{"compound": "Pb3GeO8", "space_group": "R-3", "method": "DFT-PBEsol", "volume [Å³/atom]": 12}
{"compound": "ScBiV₂O₈", "space_group": "I4̄m2, tetragonal", "method": "DFT-r2SCAN", "volume [Å³/atom]": 13}
{"compound": "Fe₂Co₃Ge", "space_group": "P3̄m1, trigonal", "method": "r²SCAN+rVV10", "volume [Å³/atom]": 11}
{"compound": "MgYGaGe₂", "space_group": "P3m1, trigonal", "method": "MS-B86bl", "volume [Å³/atom]": 22}
{"compound": "La₃Tl₃Se₂STe₃", "space_group": "Cm, monoclinic", "method": "DFT-HSE06", "volume [Å³/atom]": 35}
{"compound": "AuSn", "space_group": "P2/m, monoclinic", "method": "DFT-r2SCAN", "volume [Å³/atom]": 22, "lab value": "AuSn (P63/mmc): volume = 22.35 Å³/atom (diffraction)"}
{"compound": "HfZrPtSe₆", "space_group": "P3m1, trigonal", "method": "sX-LDA", "volume [Å³/atom]": 23}
{"compound": "BaPbWO6", "space_group": "P312", "method": "PET-OMat-S (machine-learned potential)", "volume [Å³/atom]": 17}
{"compound": "HfSnPt2Se8", "space_group": "P2/m", "system": "-1.2% uniaxial strain along [100]", "method": "rVV10", "volume [Å³/atom]": 24}
{"compound": "Ta₄Al₃GaB₄", "space_group": "Cm, monoclinic", "method": "DFT-r2SCAN", "volume [Å³/atom]": 12}
{"compound": "Mn₂Hg₂STe₃", "space_group": "R3m, rhombohedral", "method": "DFT-PBEsol", "volume [Å³/atom]": 30}
{"compound": "Sr₂AlO₃H", "space_group": "I4mm, tetragonal", "system": "(110) biaxial strain, ε = -3%", "method": "DFT-PBEsol", "volume [Å³/atom]": 12}
{"compound": "GeSi₅", "space_group": "Imm2, orthorhombic", "method": "DFT-r2SCAN", "volume [Å³/atom]": 20}
{"compound": "BaCdO₂", "space_group": "R3̄m, rhombohedral", "method": "DFT-PBEsol", "volume [Å³/atom]": 16, "lab value": "BaCdO2 (Pnma): volume = 16.86 Å³/atom (diffraction)"}
{"compound": "Nb₃Ru₄Cu", "space_group": "I4/mmm, tetragonal", "method": "r²SCAN+SOC", "volume [Å³/atom]": 15}
{"compound": "Ti2SiSb3", "space_group": "P-4m2", "method": "DFT-r2SCAN", "volume [Å³/atom]": 20}
{"compound": "PbSe₂", "space_group": "Pa3̄, cubic", "system": "(111) biaxial strain, ε = +2.4%", "method": "DFT-PBEsol", "volume [Å³/atom]": 31}
{"compound": "Ti₆Ga₂N", "space_group": "P3̄m1, trigonal", "method": "PET-OMat-S (machine-learned potential)", "volume [Å³/atom]": 15}
{"compound": "IrAlCu₂", "space_group": "P4mm, tetragonal", "method": "DFT-PBEsol", "volume [Å³/atom]": 13}
{"compound": "PbZnSe2", "space_group": "P63mc", "method": "DFT-PBEsol", "volume [Å³/atom]": 29}
{"compound": "Sr2GeO4", "space_group": "Ama2", "method": "vdW-DF3-opt2", "volume [Å³/atom]": 15}
{"compound": "Zr2AgCd", "space_group": "P4/mmm", "method": "SOGGA", "volume [Å³/atom]": 20}
{"compound": "Ti₂WPd", "space_group": "Immm, orthorhombic", "method": "DFT-PBEsol", "volume [Å³/atom]": 15}
{"compound": "ordered In₀.₅Ga₀.₅N", "space_group": "R3m, rhombohedral", "system": "(0001) biaxial strain, ε = +1%", "method": "GFN1-xTB (tight binding)", "volume [Å³/atom]": 15}